## half-Heusler TaCoSn [F-43m]
r2SCAN+rVV10 results
magnetic moment: 0.0 μB per atom

## B2 FeCo
phonons alone in PBEsol, with the spins held in order, at 300 K results
phonon-limited resistivity at 300 K: 2.44 μΩ cm
phonon-limited mean free path of electrons at 300 K: 59.9 nm
measured: FeCo (phase not stated): resistivity 7 μΩ cm (298 K, V-free equiatomic alloy)

## LaIr3Sn4 [P4/mmm], no spin
DFT-r2SCAN results
volume: 22 Å³ per atom

## K₂MgI₄ [P2₁]
r2SCAN+rVV10 results
volume: 42 Å³ per atom

## potassium tetrafluoromanganate(III) [P2₁/c]
DFT-PBE results
largest atomic moment: 3.14 μB
magnetisation: 0.50 T
lead of parallel spins over the best other order: 0.0 meV per magnetic atom
measured: KMnF4 (phase not stated): ordered moment 2.83 μB (for Mn, 1.5 K, neutron powder diffraction)

## Sr₂NiSiO₅ [P4/mmm]
DFT-r2SCAN results
bulk modulus: 180 GPa

## cotunnite-type barium hydride
r2SCAN+rVV10 results
magnetic moment: 0.0 μB per atom

## zirconium disulfide [P6₃mc]
r2SCAN+rVV10 results
magnetic moment: 0.0 μB per atom

## Sr₂Ag₂In [P4/mbm], element: H
DFT-r2SCAN results
mean binding energy of H in the voids: 0.24 eV per atom
swelling on filling with H: 4.9 %
H atoms taken up per formula unit: 2
energy above rivals once filled with H: 175 meV per atom
size of the change of volume for each H atom added: 3.5 Å³

## Li₄CaZnFe₄O₁₀ [P1], transition: Curie
r2SCAN fit to orders, mean field results
mean-field Curie temperature by the fit to orders: 1171 K

## KMn₄Sb₃ [P4/mmm]
DFT-r2SCAN results
magnetic moment: 0.0 μB per atom

## AcSeBr [P2₁/c]
r2SCAN+rVV10 results
density: 6.05 g/cm³
energy above competing phases: 30 meV/atom
cohesive energy: 5.03 eV/atom

## tungsten disulfide [P6₃/mmc]
HSE06+D3 results
magnetic moment: 0.0 μB per atom

## K₃TlS₂ [Pn3̄m]
DFT-r2SCAN results
theoretical band gap: 1.1 eV

## CuMnVO4 [Imma]
DFT-r2SCAN results
density: 4.98 g/cm³
energy above competing phases: 54 meV/atom
cohesive energy: 5.27 eV/atom

## Ba₂Fe₄Cr₂O₁₁ [R32]
r2SCAN+U results
magnetic moment: 0.0 μB per atom

## Na₂AuTl [P6₃/mmc]
DFT-r2SCAN results
volume: 25 Å³ per atom

## C15 ZrMo2 [Fd-3m]
DFT-PBE results
magnetic moment: 0.0 μB per atom

## Li₂CaSn [P6₃mc]
DFT-HSE06 results
theoretical least direct gap: 1.41 eV
density: 2.91 g/cm³
energy above competing phases: 39 meV/atom

## BeMn₂O₄ [Pnma]
r2SCAN+U results
largest atomic moment: 3.49 μB
magnetisation: 0.70 T
lead of parallel spins over the best other order: -27.4 meV per magnetic atom

## boron suboxide [R3̄m]
DFT-r2SCAN results
volume: 7 Å³ per atom
measured: volume 7.37 Å³/atom (diffraction)

## In₂SeS [R3m]
DFT-HSE06 results
theoretical band gap: 1.8 eV

## Cs₂NiI₆ [P6₃mc]
DFT-HSE06 results
theoretical least direct gap: 0.87 eV

## Rb2AgAuC4 [I4/mmm]
DFT-r2SCAN results
density: 4.11 g/cm³
energy above competing phases: 343 meV/atom
cohesive energy: 4.55 eV/atom